First-principles data

chromium titanium oxide (Cr<sub>2</sub>Ti<sub>2</sub>O<sub>7</sub>) (space group P-1) / r²SCAN+U / energy above competing phases: 18 meV/atom
lanthanum rhodium hydride (La<sub>4</sub>RhH<sub>12</sub>) (space group Im-3m) / r2SCAN / density: 5.57 g/cm³ / cohesive energy: 3.41 eV/atom / states at Fermi level: 0.205 per eV per atom
Y5ScN6 (space group C2/m) / HSE06 / formation energy: -1.82 eV per atom
Cd3Se4 (space group P-421m) / r²SCAN+rVV10 / theoretical least direct gap: 1.65 eV
CdBe5Se6 (space group Cm), carriers: holes / a thermal average over PBEsol's bands (fitted to HSE06's, with spin-orbit coupling) / holes' conductivity mass on HSE06's bands: 0.593 mₑ
Al<sub>2</sub>SiC (space group R3m) / r2SCAN / root-mean-square Fermi velocity: 8.25 10⁵ m/s / plasma frequency along a: 7.02 eV / plasma frequency along b: 7.02 eV / plasma frequency along c: 4.52 eV
AlPO4 (space group P21), (10-1) surface / r²SCAN+rVV10 / surface energy: 1.15 J/m²
potassium calcium copper oxide (K<sub>22</sub>CaCu<sub>8</sub>O<sub>16</sub>) (space group C2) / r²SCAN+U / shear modulus: 13 GPa / Young's modulus: 35 GPa
Hf<sub>4</sub>CN<sub>3</sub> (space group P4/mmm) / r2SCAN / density: 13.49 g/cm³ / energy above competing phases: 22 meV/atom / cohesive energy: 7.65 eV/atom / states at Fermi level: 0.27 per eV per atom
TiFe<sub>4</sub>Co<sub>2</sub>Al<sub>2</sub>Si<sub>3</sub> (space group P-3m1) / r2SCAN / volume: 10.8 Å³ per atom
Bi<sub>6</sub>PoO<sub>12</sub> (space group R-3), temperature: 900, bands: hse06, carriers: electrons, doping: 19 / perturbation theory (r²SCAN) / electronic permittivity, as AMSET was given it: 6.2
cobalt iridium selenide (CoIr<sub>2</sub>Se<sub>4</sub>) (space group Fd-3m) / r2SCAN / formation energy: -0.34 eV per atom
Be5Te4S (space group C2) / r²SCAN+rVV10 / formation energy: -0.57 eV per atom
strontium niobium oxide (Sr<sub>6</sub>Nb<sub>7</sub>O<sub>21</sub>) (space group R-3) / r²SCAN+rVV10 / formation energy: -3.18 eV per atom
α-quartz germanium oxide / B3LYP (remark: without LO-TO splitting) / highest zone-center phonon frequency: 952 cm⁻¹ [observed: highest zone-centre phonon 960 cm⁻¹ (Raman)]
potassium cobalt telluride (KCo<sub>2</sub>Te<sub>2</sub>) (space group Cmmm) / r2SCAN / largest atomic moment: 2.03 μB / magnetisation: 0.00 T / lead of parallel spins over the best other order: -41 meV per magnetic atom
rubidium copper tantalum telluride (Rb₂CuTaTe₄) (space group Fddd, no. 70) / r2SCAN / volume: 37.9 Å³ per atom
molybdenum osmium silicide (MoOs<sub>3</sub>Si<sub>4</sub>) (space group R3) / r2SCAN / shear modulus: 93 GPa / Young's modulus: 246 GPa
SrPb<sub>2</sub>Ge<sub>2</sub>O<sub>7</sub> (space group R-3c), temperature: 300 / Boltzmann equation in PET-MAD, on a structure that the potential relaxed and DFT didn't / mean width of the phonons, as a share of their frequency, at 300 K by the Boltzmann equation in a learned potential: 9.97 %
lanthanum beryllium carbide (LaBe<sub>2</sub>C<sub>2</sub>) (space group P4/mbm) / r2SCAN / density: 4.58 g/cm³ / cohesive energy: 5.43 eV/atom / states at Fermi level: 0.467 per eV per atom
thorium arsenide (Th<sub>3</sub>As<sub>4</sub>) (space group I-43d), temperature: 600, bands: hse06, carriers: holes, doping: 19 / AMSET without the carriers' screening of phonons (r²SCAN's bands fitted to HSE06's, with spin-orbit coupling) / mobility of holes at 600 K by AMSET: 42 cm²/(V s) / mobility of holes at 600 K by AMSET along the second-best axis: 42 cm²/(V s) / share of polar phonons in the pure crystal's scattering of holes at 600 K: 94 % / rate at which polar phonons scatter holes in the pure crystal at 600 K: 64.6 per ps / mobility with 10¹⁹ holes per cm³ at 600 K by AMSET: 38 cm²/(V s) / conductivity with 10¹⁹ holes per cm³ at 600 K by AMSET: 63 S/cm
MgSnO<sub>2</sub>F<sub>2</sub> (space group Pca2<sub>1</sub>) / r2SCAN / net magnetic moment: 0.00 μB per atom
vanadia (space group P4/n) / r²SCAN+U+rVV10 / formation energy: -2.27 eV per atom [observed: V2O5 (Pmmn): formation enthalpy -370.6 kcal/mol, or -2.296 eV/atom (298.15 K)]
molybdenum silicide (Mo<sub>3</sub>Si<sub>4</sub>) (space group I4/mmm) / PBEsol / density: 7.00 g/cm³ / energy above competing phases: 26 meV/atom / states at Fermi level: 0.24 per eV per atom